CdGa2O4 [Fd-3m], on the lattice of ZnGa2O4
functional: hybrid DFT (HSE06)
remark: without LO-TO splitting
highest-frequency Γ mode without LO–TO splitting: 822 cm-1

SiSe2 [I-42d], +3.6% (001) biaxial strain
functional: DFT (PBEsol)
remark: without LO-TO splitting
highest-frequency Γ mode without LO–TO splitting: 443 cm-1
measured: unstrained SiSe2 (bulk chain structure of edge-sharing tetrahedra, Ibam): highest zone-centre phonon = 515 cm⁻¹ (Raman)

KMgCuS2 [P2/c], P = 1.5 GPa
functional: HISS
remark: without LO-TO splitting
highest-frequency Γ mode without LO–TO splitting: 427 cm-1

half-Heusler TiPtGe [F-43m], P = 3 GPa
functional: DFT (PBEsol)
remark: without LO-TO splitting
highest-frequency Γ mode without LO–TO splitting: 256 cm-1

RbCdAsBr3Cl3 [P1]
functional: DFT (r2SCAN)
remark: without LO-TO splitting
highest-frequency Γ mode without LO–TO splitting: 238 cm-1

Zr2S [P63/mmc], [0001] axis strained uniaxially by +0.75%
functional: DFT (PBEsol)
remark: without LO-TO splitting
highest-frequency Γ mode without LO–TO splitting: 326 cm-1

hexagonal WC [P-6m2], [0001] axis strained uniaxially by +1.6%
functional: optPBE-vdW
remark: without LO-TO splitting
highest-frequency Γ mode without LO–TO splitting: 580 cm-1

HgF [I4/mmm], P = 4 GPa
functional: DFT (LDA)
remark: doubtful: it relaxed to a cell whose proportions differ from the given one's by over 8%; without LO-TO splitting
highest-frequency Γ mode without LO–TO splitting: 340 cm-1

TiPt2 [Cmcm]
functional: DFT (PBEsol)
remark: without LO-TO splitting
highest-frequency Γ mode without LO–TO splitting: 248 cm-1

Tl2YbCl4 [I4/mmm], at the lattice parameters of Cs2YbCl4
functional: PET-OMat-S (machine-learned potential)
remark: without LO-TO splitting
highest-frequency Γ mode without LO–TO splitting: 257 cm-1

La4Mg3Ga [R-3m], [1-100] axis strained uniaxially by +1.5%
functional: DFT (PBEsol)
remark: without LO-TO splitting
highest-frequency Γ mode without LO–TO splitting: 208 cm-1

YZrIn [P63/mmc]
functional: hybrid DFT (HSE06)
remark: without LO-TO splitting
highest-frequency Γ mode without LO–TO splitting: 183 cm-1